First-principles data

formula  symmetry  system  observed  functional  remark  result
ScAuZnIn  F-43m  Ga substitutional on Zn, 1-in-8 replacement  -  r²SCAN  -  a 6.679 Å; mean distance between the dopant and its 8 nearest neighbours 2.902 Å; relative change in volume per atom 0.581 %
Zr3Ta2WC6  P1  -  -  GGA-PBEsol  -  a 3.204 Å; b-axis length 6.410 Å; c-axis lattice parameter 7.144 Å
NaZnSO4F  C2/c  Cl substitutional on O (site 2 of 2), 1-in-16 replacement  -  HSE  -  a 7.220 Å; b-axis length 8.825 Å; c-axis lattice parameter 7.076 Å; mean shortest interatomic distance from the doping site 2.446 Å; relative change in volume per atom 10.61 %
Sc4Rh7Ge6  Im-3m  Nb substituting for Sc, 1 in 8  -  r²SCAN  -  a 8.108 Å; mean distance between the dopant and its 12 nearest neighbours 2.869 Å; relative change in volume per atom -0.520 %
Mg6RhBi2  P-62m  -  -  r²SCAN  -  a 8.125 Å; c-axis lattice parameter 3.583 Å; density ρ 5.404 g/cm^3; average nearest-neighbor distance 2.798 Å; min. internuclear distance 2.620 Å
BaTeSe2  P4mm  Rb substitutional on Ba, 1-in-8 replacement  -  r²SCAN  -  a 5.403 Å; c-axis lattice parameter 4.370 Å; mean distance between the dopant and its 8 nearest neighbours 3.560 Å; relative change in volume per atom 0.068 %
IrPtCuAl  F-43m  Fe substitutional on Pt, 1-in-8 replacement  -  r²SCAN  -  a 5.980 Å; mean distance between the dopant and its 8 nearest neighbours 2.598 Å; relative change in volume per atom -0.271 %
Cd2Hg3Zn3Te8  P-4  Sb substituting for Zn (site 2 of 2), 1 in 6  -  r²SCAN  -  a 6.528 Å; c-axis lattice parameter 12.70 Å; mean distance between the dopant and its 4 nearest neighbours 2.991 Å; relative change in volume per atom 3.466 %
Co2FeAl  Fm-3m  -  a = 5.731 Å (polycrystal, XRD)  GGA-PBEsol  -  a 5.625 Å
BaNbP2O8  P-3m1  Si substitutional on P, x_Si = 16.7%  -  r²SCAN  -  a 5.254 Å; c-axis lattice parameter 7.448 Å; mean distance between the dopant and its 4 nearest neighbours 1.618 Å; relative change in volume per atom 0.440 %
TaRu2In  Fm-3m  -  -  r²SCAN  -  a 6.338 Å; density ρ 12.99 g/cm^3; average nearest-neighbor distance 2.744 Å; min. internuclear distance 2.744 Å
Nb2TiSe6  -  sheet  -  r²SCAN  -  a 3.516 Å; b-axis length 18.37 Å; thickness between the outermost atoms 3.302 Å
La438  Fmmm  -  -  r²SCAN  doubtful: a missing or small moment may come from starting with too little spin, or none  a 5.558 Å; b-axis length 5.560 Å; c-axis lattice parameter 26.31 Å
VRh3  Pm-3m  Mn substituting for V, 1 in 8  -  r²SCAN  -  a 3.779 Å; mean distance between the dopant and its 12 nearest neighbours 2.706 Å; relative change in volume per atom 0.373 %
hexagonal boron nitride  -  -  a = 2.5, c = 6.65 Å (hexagonal), density = 2.27 g/cm³ (hexagonal, ceramic, sintered)  r2SCAN+rVV10  -  a 2.502 Å; c-axis lattice parameter 6.461 Å; density ρ 2.352 g/cm^3; average nearest-neighbor distance 1.445 Å; average spacing between neighboring layers 3.231 Å
Ca3Ag8Ga  Cm  -  -  r²SCAN  -  a 9.681 Å; b-axis length 5.589 Å; c-axis lattice parameter 9.863 Å